Calculated properties

crystal & symmetry & system & theory & remark & volume per atom [A^3/atom] & experiment \\
\hline
SrPtBr6 & No. 148 & - & hybrid DFT (HSE06) & - & 31.5 & - \\
ZrPt7 & No. 139 & - & EAM (force field) & - & 16.1 & - \\
AlAgF6 & No. 148 & -1% uniaxial strain along [0001] & PET-OMAD-S (machine-learned potential) & - & 12.1 & - \\
ordered WSi1.5Ge0.5 & No. 38 & -1.2% uniaxial strain along [100] & PET-OMAD-S (machine-learned potential) & - & 13.6 & - \\
Rb2SrSn2S4 & No. 12 & -1% biaxial strain in the (001) plane & DFT-PBEsol & - & 29.1 & - \\
lutetium trifluoride & No. 221 & - & MACE-MPA-0 (machine-learned potential) & - & 19.2 & - \\
CsScZnF6 & P312 & - & DFT (r2SCAN) & - & 18.7 & - \\
BaCu2P2 & No. 129 & -1.5% biaxial strain in the (001) plane & DFT (r2SCAN) & - & 18.0 & - \\
WAl4 & No. 87 & - & DFT-PBEsol & - & 15.1 & - \\
titanium & No. 166 & -1.6% uniaxial strain along [1-100] & DFT (r2SCAN) & - & 17.3 & unstrained Ti (P63/mmc): volume = 17.66 Å³/atom (diffraction) \\
gold monoiodide & No. 63 & - & r²SCAN+D3(BJ) & - & 34.0 & AuI (P42/ncm): volume = 32.48 Å³/atom (diffraction) \\
LaRu2Si & Cmcm & at 8 GPa & PET-MAD-S 1.6 (machine-learned potential) & - & 18.0 & - \\
HfZrNbN3 & P3m1 & - & DFT-PBEsol & - & 11.2 & - \\
SrPbH2O2ClBr & No. 156 & - & MS1 & - & 19.9 & - \\
LaFCl2 & P63/mmc & +0.8% biaxial strain in the (0001) plane & rev-vdW-DF2 & - & 24.2 & - \\
RhGa & No. 198 & -2% biaxial strain in the (001) plane & DFT (r2SCAN) & - & 13.8 & unstrained RhGa (Pm-3m): volume = 13.55 Å³/atom (diffraction) \\
W3Si2 & No. 127 & - & optB88-vdW & - & 14.6 & - \\
Zr6CN4O & No. 5 & -3% biaxial strain in the (001) plane & DFT-PBEsol & - & 11.6 & - \\
lithium hexafluoroplatinate(IV) & No. 225 & - & hybrid DFT (HSE06) & - & 13.2 & Li2PtF6 (P21/c): volume = 11.02 Å³/atom (diffraction) \\
hcp aluminium & - & - & DFT-PBEsol & - & 16.3 & Al (Fm-3m): volume = 16.41 Å³/atom (diffraction) \\
NaGaCr2O8 & No. 12 & +3.6% biaxial strain in the (100) plane & DFT (r2SCAN) & - & 13.8 & - \\
ordered Cd0.25Hg0.75S & No. 121 & - & hybrid DFT (HSE06) & - & 26.0 & - \\
BaMoS4 & No. 88 & +0.8% biaxial strain in the (001) plane & hybrid DFT (HSE06) & - & 28.8 & - \\
Zr2BiN & No. 194 & - & DFT-PBEsol & - & 17.7 & - \\
molybdenum(III) chloride & No. 221 & - & WC & - & 26.5 & MoCl3 (C2/c): volume = 22.32 Å³/atom (diffraction) \\
WRu3NiSi5 & No. 99 & - & DFT (r2SCAN) & - & 12.4 & - \\
InGaAlSb3 & I4mm & - & DFT (r2SCAN) & - & 27.2 & - \\
A15 Ta3Sn & - & - & hybrid DFT (HSE06) & - & 18.5 & volume = 18.36 Å³/atom (diffraction) \\
Fe2GaC & No. 187 & -2% biaxial strain in the (10-10) plane & DFT (r2SCAN) & doubtful & 10.3 & - \\
IrCo2GeSi2 & No. 38 & - & DFT-PBEsol & - & 11.9 & - \\
Nb2Rh2In & I4/mmm & - & DFT (r2SCAN) & - & 16.8 & - \\
hexagonal perovskite barium nickel trioxide & - & +2% biaxial strain in the (0001) plane & hybrid DFT (HSE06) & - & 13.7 & unstrained BaNiO3 (P63/mmc): volume = 13.20 Å³/atom (diffraction) \\